Simulation summary

We ran PET-OMAD-S (machine-learned potential) on intermetallic TaWMo2 (space group P2/m) and found that its bulk modulus B0 is 249 GPa.
We ran PET-OMat-S (machine-learned potential) on the hafnium tantalum niobium carbide HfTaNbC3 (space group P-3m1) (P-3m1 ordered phase, 33% dissimilar pairs) and found that its bulk modulus B0 is 273 GPa.
When HfNb2TiSi8 (space group Cm) is calculated with SevenNet-0 (machine-learned potential), the bulk modulus B0 is 144 GPa.
When the indium gallium aluminum oxide In2GaAlO6 (space group P-6m2) is calculated with r2SCAN, the bulk modulus B0 is 203 GPa.
When Fe5MnO8 (space group F-43m) is calculated with SevenNet-l3i5 (machine-learned potential), the bulk modulus B0 is 103 GPa.
When intermetallic SrMg2Bi2 (space group P-3m1) (at the lattice parameters of CaMg2Bi2) is calculated with SevenNet-l3i5 (machine-learned potential), the bulk modulus B0 is 46 GPa.
We ran PET-OMAD-S (machine-learned potential) on Sn2GeSi5 (space group Cmm2) and found that its bulk modulus B0 is 69 GPa.
When the indium gallium antimonide In2GaSb3 (space group P-3m1) is calculated with MACE-MPA-0 (machine-learned potential), the bulk modulus B0 is 47 GPa.
When B2 IrAl (space group Pm-3m) is calculated with PET-MAD-S 1.6 (machine-learned potential), the bulk modulus B0 is 202 GPa.
When Ag (space group Fm-3m) is calculated with PBE+rVV10L, the bulk modulus B0 is 102 GPa. As measured, it has a bulk modulus of 103.6 GPa.
When CaCdAsCl (space group P-6m2) is calculated with PBEsol, the bulk modulus B0 is 42 GPa.
We ran SevenNet-0 (machine-learned potential) on HfZrGe2O8 (space group I-4m2) and found that its bulk modulus B0 is 193 GPa.
When Mg2GeSiN4 (space group P21) is calculated with PET-OMAD-S (machine-learned potential), the bulk modulus B0 is 162 GPa.
When intermetallic AlLa (space group Pm-3m) is calculated with PBEsol, the bulk modulus B0 is 55 GPa.
We ran r2SCAN on w-indium(III) nitride and found that its bulk modulus B0 is 140 GPa. When it is measured, the bulk modulus is 139 GPa (wurtzite, from measured elastic constants).
When the niobium nickel silicide NbNiSi (space group F-43m) is calculated with PBEsol, the bulk modulus B0 is 192 GPa.
We ran PBE on rock-salt yttrium antimonide (at the lattice parameters of YBi) and found that its bulk modulus B0 is 48 GPa. Experimentally, YSb (Fm-3m) has a bulk modulus of 58 GPa (synchrotron powder X-ray diffraction under pressure).
We ran MACE-MPA-0 (machine-learned potential) on tetragonal La2CoO4 (space group I4/mmm) and found that its bulk modulus B0 is 132 GPa.
We ran PET-OMAD-S (machine-learned potential) on gray tin (tin) and found that its bulk modulus B0 is 42 GPa. Measurements on Sn (Fd-3m) find a bulk modulus of 42.6 GPa (α (diamond cubic)).
We ran PET-OMat-S (machine-learned potential) on K3Mo2O7I (space group P63/mmc) and found that its bulk modulus B0 is 22 GPa.
When the strontium lanthanum zirconium oxide SrLa2ZrO6 (space group P21/c) is calculated with SevenNet-0+D3(BJ) (machine-learned potential), the bulk modulus B0 is 95 GPa.
We ran MACE-MPA-0 (machine-learned potential) on the strontium titanium niobium oxide Sr2TiNbO6 (space group P4/mmm) and found that its bulk modulus B0 is 168 GPa.
When intermetallic FeNi7 (space group Fm-3m) is calculated with MACE-MPA-0 (machine-learned potential), the bulk modulus B0 is 207 GPa.
When rutile titania (at the lattice parameters of MoO2) is calculated with MACE-MPA-0 (machine-learned potential), the bulk modulus B0 is 118 GPa. Experimentally, unstrained TiO2 (rutile, P42/mnm) has a bulk modulus of 217.1 GPa (adiabatic).